crystal; space group; case; theory; remark; result; experiment
Zn₃As₂; P4₂/nmc, no. 137; single point on the r2SCAN geometry; r2SCANh; -; computed bandgap energy 0.71 eV; Zn3As2 (phase not stated): band gap = 0.9 eV
L12 CrPt3; Pm-3m; -; r2SCAN+D3; -; enthalpy of formation -0.33 eV per atom; -
Co₃V; P6₃/mmc, no. 194; -; r2SCAN; -; enthalpy of formation -0.04 eV per atom; -
post-perovskite PtCaO₃; -; -; r2SCANh; -; "a 3.124 Å; b-axis lattice constant 9.893 Å; c 7.322 Å"; a = 3.126, b = 9.92, c = 7.351 Å (diffraction, on the paper's own axes)
rutile GeO₂; -; -; PBE, Reuss's bound, as under hydrostatic pressure; -; bulk elastic modulus 194 GPa; bulk modulus = 265 GPa (rutile, single crystal, isothermal, K' assumed 4, diamond anvil cell XRD)
pyrite-type PtAs₂; -; -; PBE; -; "single-crystal elastic constant C33 291 GPa; single-crystal elastic constant C44 67.6 GPa; single-crystal elastic constant C66 67.6 GPa"; -
HoVO4; I41/amd; -; HSEsol; -; enthalpy of formation -3.23 eV per atom; -
AuSrSi₃; I4mm, no. 107; -; vdW-DF2; -; "longitudinal velocity of sound 4.04 km/s; transverse speed of sound 2.11 km/s; θD 251 K"; Debye temperature = 410 K (polycrystal, calorimetric, low-temperature specific heat)
spinel Sc₂ZnS₄; -; single point on the r2SCAN geometry; DD-r2SCANH with spin-orbit coupling; -; computed lowest direct bandgap 1.82 eV; band gap = 2.07 eV (powder, diffuse reflectance)
Ti4O7; P-1; -; HSEsol; -; computed lowest direct bandgap 1.37 eV; -
Lu₅Si₃; P6₃/mcm, no. 193; -; optB88-vdW; -; "a 8.200 Å; c 6.140 Å"; a = 8.21 Å
CrF₂; P2₁/c, no. 14; -; PBEsol; -; spin moment per Cr atom 2.95 Bohr magnetons; ordered moment = 3.96 μB (distorted rutile, for Cr)
B27-TiB; -; -; BLYP; -; enthalpy of formation -0.75 eV per atom; formation enthalpy = -160.25 kJ/mol, or -0.83044 eV/atom (298 K)
NbTbBa₂O₆; I4/m, no. 87; -; B3LYP; 4f levels left out; computed bandgap energy 4.91 eV; -
Si; -; -; BEEF-vdW; -; bulk elastic modulus 90 GPa; bulk modulus = 97.8 GPa
fcc Sr; -; -; r2SCANh; -; a 6.132 Å; a = 6.085 Å (α, fcc)
cubanite (Fe₂CuS₃); Pnma, no. 62; -; r2SCAN; -; enthalpy of formation -0.56 eV per atom; -
LiSrBO3; P21/c; -; rVV10; -; average volume per atom 11.9 Å³/atom; volume = 11.64 Å³/atom (diffraction)
HgGdCsSe₃; Cmcm, no. 63; -; r2SCAN; -; enthalpy of formation -1.45 eV per atom; -
LiCu3TiS4; P-43m; -; MS2; -; enthalpy of formation -0.83 eV per atom; -
double perovskite NbInCa₂O₆; -; -; BLYP; -; average volume per atom 13.2 Å³/atom; volume = 12.52 Å³/atom (diffraction)
MnTbO₃; Pnma, no. 62; -; rev-vdW-DF2; -; enthalpy of formation -2.84 eV per atom; -
rutile MgF₂; -; single point on the r2SCAN geometry; diffusion Monte Carlo; -; cohesive energy 4.97 eV per atom; cohesive energy = 352 kcal/mol
wurtz-stannite ZnCu₂SiS₄; -; single point on the r2SCAN geometry; DD-RSH-CAM with spin-orbit coupling; -; computed lowest direct bandgap 3.29 eV; smallest direct gap = 3.39 eV (wurtz-stannite, single crystal, E perpendicular to c, extrapolated to 0 K, piezoreflectance)
α-V₂O₅; -; -; revTPSS; -; enthalpy of formation -2.23 eV per atom; formation enthalpy = -1552 kJ/mol (298 K)
V₆BaO₁₁; P6₃/mmc, no. 194; -; PBE; -; spin moment per V atom 1.31 Bohr magnetons; -
CaB4O7; P21/c; -; HSEsol; -; average volume per atom 9.7 Å³/atom; -
CrF3; R-3c; -; PBE; -; "a 5.116 Å; c 13.305 Å"; a = 4.98, c = 13.22 Å (trigonal)
Li2MoO3(TeO3); P21/c; -; optB86b-vdW; -; enthalpy of formation -1.94 eV per atom; -
TiFe₂O₄; Imma, no. 74; -; optB86b-vdW; -; "a 5.814 Å; b-axis lattice constant 5.990 Å; c 8.498 Å"; -
c-BAs; -; -; r2SCAN, Reuss's bound at 300 K; -; bulk elastic modulus 137 GPa; bulk modulus = 148 GPa (zinc blende)
Ag₂NbS₈P₂; Pnma, no. 62; -; HSEsol; -; computed lowest direct bandgap 2.62 eV; -